tetragonal tungsten digermanide in I4/mmm, no. 139 was studied in r2SCAN, where its volume equals 15.1 Å³/atom.

tetragonal PtHfCa in P4/nmm, no. 129 was studied in r2SCAN+rVV10, where its volume equals 24.8 Å³/atom.

Within r2SCAN, monoclinic Mo5SrO8 in P21/c, no. 14 is found to have a volume of 11.7 Å³/atom.

Within r2SCAN, triclinic ordered Ga1.75Al0.25O3 in P-1, no. 2 is found to have a volume of 10.3 Å³/atom.

Within r2SCAN, monoclinic ordered MoAs1.5P0.5 in Cm, no. 8 is found to have a volume of 16.3 Å³/atom.

rhombohedral CaSb2Te4 in R-3m, no. 166 was studied in vdW-DF3-opt2, where its volume equals 32.6 Å³/atom.

Within r2SCAN, tetragonal Al6RhLa in P4/mmm, no. 123 is found to have a volume of 19.2 Å³/atom.

tetragonal tantalum borate in I41/amd, no. 141 was studied in r2SCAN, where its volume equals 8.8 Å³/atom. Experimentally, it has a volume of 8.82 Å³/atom (diffraction).

monoclinic ZrFeSbO6 in P21/c, no. 14 was studied in r2SCAN, where its volume equals 11.3 Å³/atom.

rhombohedral Mo6CaTe8 in R-3, no. 148 was studied in r2SCAN+rVV10, where its volume equals 24.9 Å³/atom.

Within r2SCAN, monoclinic sodium orthotellurate in P21/c, no. 14 is found to have a volume of 12.9 Å³/atom.

Within r2SCAN, tetragonal IrGaO4 in I41md, no. 109 is found to have a volume of 10.3 Å³/atom.